Calculated properties

Crystal	Space group	Method	Remark	Formation enthalpy [eV atom⁻¹]	experiment
Au₃Rh	Pm3̄m, #221	RPA@PBEsol	doubtful: it includes the strain energy of another functional's geometry	0.16	-
Cs₂Y₂MgCdSe₆	Amm2, #38	DFT-LDA	doubtful: it includes the strain energy of another functional's geometry	-1.57	-
Ru₄GeSi₃	R3, #146	optB86b-vdW	-	-0.49	-
TiAu₄Zn₃	P4/mmm, #123	HSE06 hybrid DFT	doubtful: it includes the strain energy of another functional's geometry	-0.28	-
thortveitite-type indium disilicate	-	TM	doubtful: it includes the strain energy of another functional's geometry	-2.38	-
InGa₃P₄	Pmm2, #25	GGA-PBEsol	-	-0.34	-
Ti₂VAlC₂	P6₃mc, #186	GGA-PBEsol	-	-0.77	-
VGe3S8	Immm	r2SCAN+D3(BJ)	not the ground state; doubtful	-0.36	-
VGaCo₂	P4/mmm, #123	SevenNet-l3i5 (machine-learned potential)	-	-0.19	VGaCo2 (Fm-3m): formation enthalpy -113.6 kJ/mol, or -0.2943 eV/atom (powder, 298 K, high-temperature direct synthesis calorimetry)
Li₂InAlSe₃S	P1, #1	MACE-MPA-0 (machine-learned potential)	-	-1.02	-
Ag2Ga2SSe3	C2	HSE06 hybrid DFT	-	-0.59	-
SnGe8Si3	Pmm2	r2SCAN meta-GGA	-	0.04	-
AgInZrSe₃	P2₁/m, #11	HSE06 hybrid DFT	-	-0.90	-
Y₂ZnC	P6₃/mmc, #194	r2SCAN+SOC	doubtful: it includes the strain energy of another functional's geometry	-0.33	-
Y₂TiRh₃	P4/mmm, #123	PET-OMat-S (machine-learned potential)	-	-0.77	-
CaHf₂Pt₂	I4/mmm, #139	GGA-PBEsol	-	-0.83	-
MoSiC2	Pmn21	MACE-MPA-0 (machine-learned potential)	-	0.16	-
CaPdCu₂	R3m, #160	RPA@r2SCAN	-	-0.24	-
Mn₄Pd₃Pt	P4/mmm, #123	GGA-PBEsol	not the ground state	-0.11	-
Cs2SnCl5Br	I4mm	PBEsol+D3	-	-1.72	-
ScPt₂Zn	I4/mmm, #139	vdW-DF-cx	-	-1.03	-
Mg₃Nb₂O₈	C2/m, #12	GGA-PBEsol	-	-2.75	-
VAl	R-3m	GGA-PBEsol	-	-0.03	-
Heusler MgPd₂In	-	HSE06 hybrid DFT	-	-0.85	-
In₃AsSb₂	P4̄m2, #115	PET-OMAD-S (machine-learned potential)	-	-0.10	-
IrCuAl₂	Fm3̄m, #225	SCAN	-	-0.78	-
La₂Au₄ZnGaIn₂	C222, #21	MACE-MPA-0 (machine-learned potential)	-	-0.60	-
In₄P₃Sb	Pmm2, #25	r2SCAN meta-GGA	-	-0.31	-
ScTiNi₄	F4̄3m, #216	RPA@PBEsol	doubtful: it includes the strain energy of another functional's geometry	-0.39	-
Cu₁₀SnGe	C2/m, #12	r2SCAN+SOC	-	0.04	-
CsBC	P6̄m2, #187	GGA-PBEsol	-	0.71	-
MgCdSnS₃	P3m1, #156	r2SCAN meta-GGA	-	-0.91	-